Measurements on Cu2O (Pn-3m) find an electron mass of 0.98 m_e (cuprite, cyclotron resonance). Cu₂O (#224) was studied in DFT (PBEsol), where its conduction-band effective mass equals 0.97 m₀.

When LaZn5 (P6/mmm) is measured, the volume is 18.36 Å³/atom (296 K, diffraction). Within PET-OMAD-S (machine-learned potential), LaZn₅ (#191) is found to have an atomic volume of 17.3 A^3/atom.

Within rSCAN, InGa4PAs4 (Cm) (remark: doubtful: it includes the strain energy of another functional's geometry) is found to have an enthalpy of formation of -0.43 eV per atom.

rutile VO2 (P42/mnm) was studied in WC, where its magnetization M equals 0.33 μ_B/atom.

Experimentally, CuI (zinc blende (gamma), F-43m) has a highest zone-centre phonon of 133.3 cm⁻¹ (single crystal, 10 K, first-order Raman scattering). CuI (P4/nmm) was studied in DFT-LDA (remark: without LO-TO splitting), where its highest Γ-point phonon frequency equals 182 cm^-1.

Within DFT (PBE), YSc₂Al₂N₅ (#160) (+1.5% biaxial strain parallel to (101̄0), zero out-of-plane strain) (remark: doubtful: the gap is so narrow that the bands may be inverted) is found to have a directionally averaged hole effective mass (harmonic mean) of 0.407 m₀.

ZrMoN₂ (#187) was studied in DFT (PBEsol), where its atomic volume equals 10.8 A^3/atom.

Cd₇Si (#123) was studied in DFT (PBEsol), where its atomic volume equals 20.5 A^3/atom.

Within DFT (PBE), CdMnSe₂ (#164) (remark: not the ground state) is found to have an enthalpy of formation of -0.41 eV per atom.

Within hybrid DFT (HSE06), CuAu-I Al₀.₅In₀.₅As is found to have a calculated band gap E_g of 1.40 eV.

Ba₂LaMnO₅ (#4) was studied in PBE+U, where its calculated k-mesh bandgap (can be wider than the actual bandgap, values under 0.1 eV given as 0) equals 1.59 eV.

When unstrained ZnS (sphalerite, F-43m) is measured, the band gap is 3.6 eV. 10H-ZnS (P63mc) (+1.6% biaxial strain in the (10-10) plane) was studied in HSE06@PBE, where its calculated band gap E_g equals 3.22 eV.

Within DFT (PBE), Lu₂ScIn₉ (#164) (-2.4% biaxial strain parallel to (112̄0), zero out-of-plane strain) is found to have a density of states within about 0.4 eV of the Fermi energy of 0.426 states/eV per atom and an average in-plane stress (tensile positive) of -3.459 GPa.

TaV2CN2 (Amm2) (-0.8% biaxial strain in the (001) plane) was studied in DFT (r2SCAN), where its lattice constant a equals 2.706 Å, its cell length b equals 8.481 Å, its lattice parameter c equals 4.940 Å, its volumetric mass density equals 9.457 g/cm3, its average nearest-neighbor distance ⟨d_NN⟩ equals 2.110 Å and its d_min(Ta–first shell) equals 2.158 Å.

Within PET-MAD-S 1.6 (machine-learned potential), ordered Ga₀.₅Al₀.₅N (#160) (biaxial ε_∥ = +1%, (112̄0) plane) is found to have a strain energy per atom of 3.011 meV atom⁻¹ and an average in-plane stress (tensile positive) of 4.366 GPa.

Cr3V2Si3 (Ibam) was studied in DFT (PBE), where its highest spin moment of any atom equals 0.000 Bohr magnetons.

Within rev-vdW-DF2, Sc₂Ge₂Te₅ (#164) (biaxial ε_∥ = +1%, (0001) plane) (remark: doubtful) is found to have a conduction-band effective mass of 0.47 m₀.

BaCd (#221) was studied in DFT (r2SCAN), where its calculated band gap E_g equals 0.00 eV.

ordered ZnS₀.₅Se₀.₅ (#156) (biaxial ε_∥ = +2%, (0001) plane) was studied in SevenNet-l3i5 (machine-learned potential), where its atomic volume equals 22.6 A^3/atom.

Mg₃Y₂In₃ (#187) was studied in PET-OMat-S (machine-learned potential), where its lowest optical-branch frequency at the BZ center (negative for an imaginary mode) equals -113.6 cm^-1.

YSc₆InN₈ (#25) was studied in DFT (PBE) (remark: doubtful: the gap is so narrow that the bands may be inverted), where its directionally averaged hole effective mass (harmonic mean) equals 0.394 m₀.

Within DFT (PBEsol), CsCl-type CaPd (remark: doubtful) is found to have a mean Fermi velocity ⟨v_F⟩ of 6.386 10⁵ m/s.

Within DFT (r2SCAN), a two-dimensional (2D) nanosheet of GeP is found to have a lattice constant a of 3.620 Å, a cell length b of 21.22 Å, an average nearest-neighbor distance ⟨d_NN⟩ of 2.338 Å, a height difference Δz between the highest and lowest atoms of 4.891 Å, a d_min(P–first shell) of 2.332 Å and a maximum first-shell P–neighbour separation r_max of 2.371 Å.

Within r2SCANh, SrPbSbI (#160) (keeping the SrPbAsI lattice) is found to have a calculated band gap E_g of 1.98 eV.